## Sr3Cr2O8 [R-3m], on the r2SCAN+U structure
DFT-HSE06 results
remark: on the structure from r²SCAN+U
electronic contribution to the dielectric constant: 3.68

## trigonal elemental selenium [P3221], crystal structure from r2SCAN with D4 dispersion
DFT-r2SCAN results
electronic contribution to the dielectric constant: 9.76
measured: electronic permittivity = 10.6 (along c, crystalline, infrared)

## Bi2Mo3O12 [P21/c], on the r2SCAN structure
r2SCAN with independent particles and HSE06's gap results
electronic contribution to the dielectric constant: 5.30

## TbPO4 [I41/amd]
DFT (LDA) results
electronic contribution to the dielectric constant: 3.38

## Bi4Ge3O12 [I-43d]
r2SCAN+D3 results
electronic contribution to the dielectric constant: 4.24
measured: electronic permittivity = 4.33 (at room temperature, by infrared reflectivity, on a single crystal)

## delafossite CuAlO2 [R-3m], on the r2SCAN+D4 structure
DFT-r2SCAN results
electronic contribution to the dielectric constant: 5.27
measured: electronic permittivity = 3.6 (single crystal, along c, refractive index from interference fringes)

## scheelite strontium tungsten oxide [I41/a]
revPBE results
electronic contribution to the dielectric constant: 3.32

## bismuthinite (bismuth trisulfide), geometry optimized at the r²SCAN+rVV10 level
r2SCAN with spin-orbit coupling results
remark: by independent particles and with the shift to HSE06's gap
electronic contribution to the dielectric constant: 13.1
measured: electronic permittivity = 10.9 (orthorhombic)

## Mn4Nb2O9 [P-3c1]
DFT (LDA) results
electronic contribution to the dielectric constant: 13.0

## zircon-type ZrSiO4
r2SCAN0 results
electronic contribution to the dielectric constant: 3.52
measured: electronic permittivity = 3.84 (zircon, above 10^12 Hz)

## ilmenite-type cobalt metatitanate, geometry optimized at the r²SCAN+rVV10 level
DFT-HSE06 results
remark: on the structure from r²SCAN+rVV10
electronic contribution to the dielectric constant: 5.27
measured: electronic permittivity = 5.18 (ilmenite, single crystal, in the basal plane, 300 K, far-infrared reflectivity fit)

## rock salt calcium sulphide [Fm-3m], geometry: r2SCAN
DFT-HSE06 results
remark: on the structure from r²SCAN
electronic contribution to the dielectric constant: 4.44

## barium magnesium niobium oxide [P-3m1], geometry optimized at the r²SCAN+rVV10 level
DFT-r2SCAN results
electronic contribution to the dielectric constant: 4.50

## 6H-Ba3O9Sb2Zn, crystal structure from r2SCAN with D4 dispersion
DFT-r2SCAN results
electronic contribution to the dielectric constant: 3.96

## hambergite (BBe2HO4)
HSEsol results
electronic contribution to the dielectric constant: 2.52

## wurtzite beryllia
PBE0 results
electronic contribution to the dielectric constant: 2.93
measured: electronic permittivity = 2.95 (square of refractive index)

## barium zinc diphosphate [P-1]
PBE+D3 results
electronic contribution to the dielectric constant: 3.02

## fluorite CdF2 [Fm-3m], on the r2SCAN structure
r2SCAN with spin-orbit coupling, by independent particles and with the shift to HSE06's gap results
electronic contribution to the dielectric constant: 2.52
measured: electronic permittivity = 2.4

## LiMgPO4 [Pnma]
revPBE+D3 results
electronic contribution to the dielectric constant: 2.70

## Bi2ZnB2O7 [Pba2]
DFT (LDA) results
electronic contribution to the dielectric constant: 4.72

## orthorhombic elemental iodine
BLYP results
remark: it relaxed far from the starting structure
electronic contribution to the dielectric constant: 4.52

## stibnite antimony(III) sulfide
RPBE results
remark: it relaxed far from the starting structure
electronic contribution to the dielectric constant: 7.01
measured: electronic permittivity = 7.2 (in the basal plane, 320 K, infrared reflectance)

## zinc-blende GaP [F-43m]
DFT (LDA) results
electronic contribution to the dielectric constant: 10.6
measured: electronic permittivity = 9.04 (zincblende)

## Ba2O7Si2Zn [C2/c]
DFT-r2SCAN results
electronic contribution to the dielectric constant: 2.99

## zinc blende indium(III) phosphide, geometry optimized at the r²SCAN+rVV10 level
r2SCAN+rVV10 with independent particles and G0W0's gap results
electronic contribution to the dielectric constant: 9.08
measured: electronic permittivity = 9.52 (single crystal, optical value extrapolated to zero energy)

## CdCl2-type NiCl2 [R-3m], on the r2SCAN+U+rVV10 structure
r2SCAN+U+rVV10 with independent particles and r2SCAN+U+rVV10's gap results
electronic contribution to the dielectric constant: 4.03

## Ag2Mo2O7 [P-1]
PBE+U results
remark: it relaxed far from the starting structure
electronic contribution to the dielectric constant: 5.68

## thortveitite-type manganous pyrophosphate [C2/m]
HSE06+D3 results
remark: D3 may have made this false
electronic contribution to the dielectric constant: 2.91

## scheelite-type potassium metaperiodate
DFT-r2SCAN results
electronic contribution to the dielectric constant: 2.64

## rock salt lithium chloride, geometry optimized at the r²SCAN+rVV10 level
DFT-r2SCAN results
electronic contribution to the dielectric constant: 2.85
measured: electronic permittivity = 2.7 (rocksalt, long-wavelength electronic)

## Ruddlesden-Popper distrontium titanate [I4/mmm]
revPBE results
electronic contribution to the dielectric constant: 4.94
measured: electronic permittivity = 4.5 (powder, infrared reflectivity fit)

## pyrite iron disulphide, geometry optimized at the r²SCAN+rVV10 level
DFT-r2SCAN results
electronic contribution to the dielectric constant: 15.1
measured: electronic permittivity = 21.32 (infrared reflectivity oscillator fit)